Computed values

With GGA-PBEsol, we obtain for Ga2Ca5As4 (Cmce) an energy of formation of -0.8 eV per atom. With GGA-PBEsol, we obtain for PbSb2O6-type NiSb2O6 (at a pressure of 1.5 GPa) a calculated band gap of 0.7 eV. As measured, NiSb2O6 (tetragonal trirutile, P42/mnm) has a band gap of 3.2 eV (powder, nanostructure, UV-vis absorption).